{"compound": "high-temperature clinoenstatite (magnesium metasilicate)", "system": "biaxially strained by -1% in the (010) plane", "method": "rigid-ion Morse (force field)", "cell volume per atom [Å^3/atom]": 11, "observed": "unstrained MgSiO3 (Pbca): volume = 10.41 Å³/atom (diffraction)"}
{"compound": "Sr₃Ta₂SnO₉", "space_group": "P4/mmm, No. 123", "method": "DFT (PBE)", "cell volume per atom [Å^3/atom]": 14}
{"compound": "In₂GaAlSe₆", "space_group": "P6̄m2, No. 187", "system": "under an applied pressure of 0.5 GPa", "method": "DFT (PBEsol)", "cell volume per atom [Å^3/atom]": 24}
{"compound": "inverse perovskite Ti₃AlN", "system": "under uniaxial strain of -1.5% in the [110] direction", "method": "DFT (PBE)", "cell volume per atom [Å^3/atom]": 14}
{"compound": "SnGe₃", "space_group": "R3m, No. 160", "system": "under uniaxial strain of +2% in the [0001] direction", "method": "GFN1-xTB (tight binding)", "cell volume per atom [Å^3/atom]": 26}
{"compound": "Co3Ge2", "space_group": "P-6m2", "method": "PET-OMat-S (machine-learned potential)", "cell volume per atom [Å^3/atom]": 13}
{"compound": "PtS2", "space_group": "P-3m1", "system": "+2% biaxial strain in the (0001) plane", "method": "r2SCAN+rVV10", "remark": "doubtful: it relaxed to a cell whose proportions differ from the given one's by over 8%", "cell volume per atom [Å^3/atom]": 19, "observed": "unstrained PtS2 (P-3m1): volume = 18.26 Å³/atom (diffraction)"}
{"compound": "nickel cobalt oxide", "space_group": "Fd3̄m, No. 227", "method": "DFT (PBEsol)", "cell volume per atom [Å^3/atom]": 9}
{"compound": "6H-carborundum", "space_group": "P6₃mc, No. 186", "method": "PET-OMat-S (machine-learned potential)", "cell volume per atom [Å^3/atom]": 10, "observed": "volume = 10.36 Å³/atom (6-layer polytype, diffraction)"}
{"compound": "Al₂B₂N₃Sb", "space_group": "Amm2, No. 38", "method": "DFT-LDA", "cell volume per atom [Å^3/atom]": 14}
{"compound": "Au₄Co₅Sn₃", "space_group": "P3m1, No. 156", "method": "SevenNet-l3i5 (machine-learned potential)", "cell volume per atom [Å^3/atom]": 16}
{"compound": "Ta₂WC₃", "space_group": "C2/m, No. 12", "system": "under uniaxial strain of +2.4% in the [010] direction", "method": "PET-OMAD-S (machine-learned potential)", "cell volume per atom [Å^3/atom]": 11}
{"compound": "GeSnO₂", "space_group": "P4/nmm, No. 129", "system": "under an applied pressure of 4 GPa", "method": "rev-vdW-DF2", "cell volume per atom [Å^3/atom]": 15}
{"compound": "NiPt₃Pd₂Au₂", "space_group": "Fmm2, No. 42", "system": "biaxially strained by +0.75% in the (010) plane", "method": "MACE-MPA-0 (machine-learned potential)", "cell volume per atom [Å^3/atom]": 16}
{"compound": "In₅PAs₂Sb₂", "space_group": "R3m, No. 160", "system": "biaxially strained by +1% in the (0001) plane", "method": "DFT (PBE)", "cell volume per atom [Å^3/atom]": 32}
{"compound": "AsSbSeTe₂", "space_group": "Imm2, No. 44", "method": "MACE-MPA-0 (machine-learned potential)", "cell volume per atom [Å^3/atom]": 28}
{"compound": "In₂GaAlP₄", "space_group": "P3m1, No. 156", "method": "DFT (PBE)", "cell volume per atom [Å^3/atom]": 24}
{"compound": "Be₄Se₃S", "space_group": "P4̄3m, No. 215", "system": "biaxially strained by -3% in the (111) plane", "method": "GFN1-xTB (tight binding)", "cell volume per atom [Å^3/atom]": 16}
{"compound": "hexagonal zinc telluride", "space_group": "P6₃mc, No. 186", "method": "BLYP", "cell volume per atom [Å^3/atom]": 32, "observed": "volume = 27.59 Å³/atom (diffraction)"}
{"compound": "PbSiGe₂", "space_group": "R3m, No. 160", "system": "under uniaxial strain of +1.6% in the [0001] direction", "method": "DFT (PBEsol)", "cell volume per atom [Å^3/atom]": 27}
{"compound": "HfZrMo₂C₄", "space_group": "C2/m, No. 12", "system": "biaxially strained by -0.8% in the (001) plane", "method": "MACE-MPA-0 (machine-learned potential)", "cell volume per atom [Å^3/atom]": 11}
{"compound": "Ga₃AlN₄", "space_group": "Pm, No. 6", "system": "under an applied pressure of 10 GPa", "method": "GFN1-xTB (tight binding)", "cell volume per atom [Å^3/atom]": 12}
{"compound": "TiSiC2", "space_group": "P63mc", "method": "DFT (PBEsol)", "cell volume per atom [Å^3/atom]": 12}
{"compound": "MoGeSi", "space_group": "P4mm, No. 99", "method": "DFT (PBEsol)", "cell volume per atom [Å^3/atom]": 14}
{"compound": "InB2N2P", "space_group": "P3m1", "method": "DFT (PBEsol)", "cell volume per atom [Å^3/atom]": 11}
{"compound": "LaYAl₂O₆", "space_group": "P4/mmm, No. 123", "method": "SevenNet-0 (machine-learned potential)", "cell volume per atom [Å^3/atom]": 11}
{"compound": "wurtzite SiGe", "space_group": "P63mc", "method": "DFT (PBE)", "cell volume per atom [Å^3/atom]": 22}
{"compound": "IrCuAl", "space_group": "P3m1", "system": "at 9 GPa", "method": "DFT (PBEsol)", "cell volume per atom [Å^3/atom]": 13}
{"compound": "Ge₇C", "space_group": "Amm2, No. 38", "method": "PET-MAD-S 1.6 (machine-learned potential)", "cell volume per atom [Å^3/atom]": 21}
{"compound": "Li₆CSe", "space_group": "P6̄m2, No. 187", "system": "under an applied pressure of 3 GPa", "method": "PET-OMAD-S (machine-learned potential)", "cell volume per atom [Å^3/atom]": 12}
{"compound": "antifluorite dimagnesium plumbide", "method": "DFT (PBE)", "cell volume per atom [Å^3/atom]": 28, "observed": "volume = 26.38 Å³/atom (293 K, diffraction)"}
{"compound": "δ-HAlO₂", "space_group": "Pnnm, No. 58", "method": "DFT (PBEsol)", "cell volume per atom [Å^3/atom]": 7, "observed": "HAlO2 (Pnma): volume = 7.38 Å³/atom (diffraction)"}